Calculations on NiSi2 [Fm-3m] (-1% uniaxial strain along [001]) with GFN1-xTB (tight binding) yield a strain energy E_s of -0.110 meV atom⁻¹ and a σ (uniaxial, tension positive) of 0.143 GPa.
Calculations on a two-dimensional (2D) nanosheet of GeBi₂Se₂Te₂ (uniaxial strain ε_yy = -1%, y in-plane and ⊥ shortest lattice vector) with DFT-PBE (remark: doubtful) yield a work function of 4.45 eV.
With HSE06@PBE, we obtain for tetragonal Ba₂InTaO₆ [No. 123] (-0.5% isotropic strain within the (110) plane) a calculated VBM–CBM gap of 2.25 eV.
With DFT (LDA), we obtain for monoclinic VPtS₂Se₂ [No. 10] (remark: doubtful: it includes the strain energy of another functional's geometry) a formation enthalpy of -0.64 eV per atom.
Calculations on tetragonal V₂MnFe [No. 123] with DFT-PBE yield a formation enthalpy of -0.22 eV per atom.
With DFT-r2SCAN, we obtain for orthorhombic SnHfSi₂O₈ [No. 44] (+0.8% isotropic strain within the (001) plane) a unit-cell edge length a of 6.395 Å, a b of 6.460 Å, a lattice constant c of 5.908 Å, a density of 6.550 g/cc, a mean NN distance of 1.809 Å and a shortest center-to-vertex distance in the Hf coordination polyhedron of 2.028 Å.
Calculations on monoclinic AlGaV₂Se₈ [No. 5] ((001) biaxial strain, ε_∥ = +1.5%, ε_⊥ = 0) with DFT-PBE (remark: doubtful: it includes the strain energy of another functional's geometry) yield a strain energy E_s of -8.576 meV atom⁻¹.
With PET-OMat-S+D3(BJ) (machine-learned potential), we obtain for trigonal MgZn₃O₄ [No. 156] (-2.4% isotropic strain within the (0001) plane) a volume of 11.8 Å³/atom.
Calculations on demicheleite-(Cl) (BiSCl) (under an applied pressure of 6 GPa) with DFT (LDA) yield a harmonic mean of the directional hole effective masses of 0.516 m_0.
With r2SCAN+D3(BJ), we obtain for GaB5N3P3 [P3m1] (at 1.5 GPa) a volume of 9.6 Å³/atom.
Calculations on trigonal WMo₇N₈ [No. 156] with DFT-PBE yield a unit-cell edge length a of 5.751 Å, a lattice constant c of 5.674 Å, a density of 9.885 g/cc and a mean NN distance of 2.150 Å.
Calculations on CdRh2O4 [Fd-3m] with DFT-PBE yield a CBM effective mass of 0.53 m_0.
With r2SCAN+rVV10, we obtain for cubic AlSb [No. 216] a volume of 29.3 Å³/atom. In experiments on it, the volume is 28.86 Å³/atom (diffraction).
With HSEsol, we obtain for monoclinic VRuS₄ [No. 14] (under an applied pressure of 5 GPa) a maximum local spin moment of 2.449 μ_B.
Calculations on MnPt2Ni9 [P-3m1] with SevenNet-l3i5 (machine-learned potential) yield a volume of 11.8 Å³/atom.
With GLLB-SC, we obtain for rhombohedral Zn₂Ga₃AlO₈ [No. 166] (-0.75% isotropic strain within the (0001) plane) a calculated smallest direct gap of 5.232 eV.
Calculations on orthorhombic BaAg₂TiSe₄ [No. 23] (-1% isotropic strain within the (010) plane) with DFT-PBEsol yield a volume of 25.8 Å³/atom.
With SevenNet-l3i5 (machine-learned potential), we obtain for Al4PAs3 [Amm2] (remark: without LO-TO splitting) a maximum zone-center phonon frequency (no LO-TO splitting) of 390 cm-1.
With DFT-PBE, we obtain for tetragonal Sr₂HfZrO₆ [No. 83] a formation enthalpy of -3.35 eV per atom.
Calculations on NbSi4C5 [I-4m2] (+1% uniaxial strain along [001]) with revTPSS yield a N(E) within ~0.2 eV of E_F of 0.268 states/eV per atom.
Calculations on monoclinic InGa₂Al₃P₆ [No. 6] (+0.5% isotropic strain within the (010) plane) with DFT-PBE yield a harmonic mean of the directional hole effective masses of 0.316 m_0.
Calculations on cubic NdGaO₃ [No. 221] with revPBE yield a N(E) within ~0.2 eV of E_F of 1.462 states/eV per atom, a spin polarization around the Fermi energy of 90.56 % and a maximum local spin moment of 3.300 μ_B. Experimentally, NdGaO3 (Pnma) has an ordered moment of 1.1 μB (for Nd, roughly, below about 1 K, by neutron diffraction, on a powder).
With DFT (LDA), we obtain for monoclinic Si₃Se₂O₄ [No. 5] (remark: doubtful: it includes the strain energy of another functional's geometry) a formation enthalpy of -2.08 eV per atom.
With GFN1-xTB (tight binding), we obtain for Ru3IrO8 [C2/m] a K_0 of 172 GPa.
With DFT-PBEsol, we obtain for trigonal AuNiSb₂ [No. 164] a N(E) within ~0.2 eV of E_F of 0.441 states/eV per atom and a mean carrier speed at the Fermi energy of 6.715 10⁵ m/s.
Calculations on ZrTiMoN3 [P3m1] with rSCAN yield a N(E) within ~0.2 eV of E_F of 0.495 states/eV per atom.
Calculations on OsSe2 [Pnnm] with HSE03 yield a calculated VBM–CBM gap of 0.83 eV.
Calculations on rhombohedral Ga₂LuAlO₆ [No. 146] with DFT-PBEsol yield a harmonic mean of the directional hole effective masses of 2.150 m_0.
With PET-OMat-S (machine-learned potential), we obtain for rhombohedral Co₂Cu₃ [No. 166] (-0.5% isotropic strain within the (0001) plane) a volume of 11.3 Å³/atom.
With DFT-HSE06, we obtain for tetragonal TiNbO₄ [No. 119] a maximum local spin moment of 0.622 μ_B.
With MACE-MPA-0+D3(BJ) (machine-learned potential), we obtain for orthorhombic Hf₃Ge₃N₈ [No. 44] a formation enthalpy of -0.83 eV per atom.
Calculations on orthorhombic HfGe₂TiO₈ [No. 25] with MACE-MPA-0 (machine-learned potential) (remark: doubtful: it includes the strain energy of another functional's geometry) yield a formation enthalpy of -2.44 eV per atom.